First-principles data

## zinc-blende CdTe [F-43m], +0.5% biaxial strain in the (110) plane
DFT-PBEsol results
calculated direct gap Eg,dir: 0.598 eV
measured: unstrained CdTe (F-43m): band gap = 1.5 eV (bulk)

## BrClLi₂ [P3m1], +2% biaxial strain in the (0001) plane, other dimensions held
GW (G0W0 from PBEsol) results
calculated direct gap Eg,dir: 7.690 eV

## Ge₅N₈Si [F-43m], +2% biaxial strain in the (111) plane
HSE06@PBE results
calculated direct gap Eg,dir: 2.687 eV

## Ba₃Nb₂O₉Sr [P-3m1]
r²SCAN+rVV10 results
calculated direct gap Eg,dir: 3.478 eV

## GeRu₂Si [P2₁]
vdW-DF-cx results
calculated direct gap Eg,dir: 0.262 eV
measured: RuSi0.5Ge0.5 (alloy, P213): band gap = 0.2 eV (electrical transport)

## MoSe₂Te₂W [P-6m2], -2.25% biaxial strain in the (0001) plane, other dimensions held
DFT (LDA) results
calculated direct gap Eg,dir: 0.819 eV

## HfZrS4 [P-3m1]
PBE+D3(BJ) results
calculated direct gap Eg,dir: 1.430 eV

## K2NaCl3 [I4/mmm], -2% biaxial strain in the (001) plane
DFT-r2SCAN results
calculated direct gap Eg,dir: 5.675 eV

## Br₂Cl₄CsRbSn [I-4m2], +1.5% shear strain between [100] and [001]
DFT-PBE results
calculated direct gap Eg,dir: 2.029 eV

## Li₂NbO₆Ta [R-3], -1% uniaxial strain along [11-20]
DFT-PBEsol results
calculated direct gap Eg,dir: 2.983 eV

## zincblende BP, -3% biaxial strain in the (001) plane
GW (G0W0 from PBE) results
calculated direct gap Eg,dir: 4.178 eV
measured: BP (F-43m): smallest direct gap = 4.25 eV (film, photo- and electroreflectance)

## Al₄As₃P [Pmm2], on the lattice of Ga4PAs3
AM05 results
calculated direct gap Eg,dir: 1.404 eV

## ClILiNa [R3m], at 0.5 GPa
DFT-PBE results
calculated direct gap Eg,dir: 3.328 eV

## tetragonal BaO₂
GW (G0W0 from PBE) results
calculated direct gap Eg,dir: 3.896 eV

## fluorite CdF₂ [Fm-3m], +2.4% biaxial strain in the (111) plane
HSE06@PBE results
calculated direct gap Eg,dir: 5.333 eV
measured: unstrained CdF2 (Fm-3m): smallest direct gap = 8.7 eV

## 1T-SnSe2 [P-3m1], -1% biaxial strain in the (0001) plane
GW (G0W0 from LDA) results
calculated direct gap Eg,dir: 1.492 eV
measured: unstrained SnSe2 (CdI2 type, P-3m1): smallest direct gap = 1.97 eV (single crystal, 77 K, allowed direct transitions, optical absorption edge)

## Al₃AsSb₂ [P3m1], -2% biaxial strain in the (10-10) plane
GW (G0W0 from PBE) results
calculated direct gap Eg,dir: 1.029 eV

## AlInN₂ [R3m], -1.6% uniaxial strain along [0001]
DFT-PBEsol results
calculated direct gap Eg,dir: 0.541 eV
measured: Al0.5In0.5N (alloy, wurtzite, P63mc): optical gap = 2.56 eV (film, sputtered on sapphire, degenerate n-type 10^20-10^21 cm-3, Burstein-Moss shifted)

## AlLu₂O₆Sc [I4/m]
DFT-PBEsol results
calculated direct gap Eg,dir: 3.620 eV

## Sc2CH2 [I-4m2]
vdW-DF-cx results
calculated direct gap Eg,dir: 1.546 eV

## GaIn₂N₃ [I-4m2]
DFT-HSE06 results
calculated direct gap Eg,dir: 1.068 eV

## Na3VAs2Cl2 [Fmm2]
GW (G0W0 from PBE) results
calculated direct gap Eg,dir: 2.099 eV

## AlAs₃Ga₂ [I-4m2], +2% uniaxial strain along [110]
DFT-PBE results
calculated direct gap Eg,dir: 0.524 eV

## O₄SnTi [P-3m1]
DFT-PBE results
calculated direct gap Eg,dir: 2.494 eV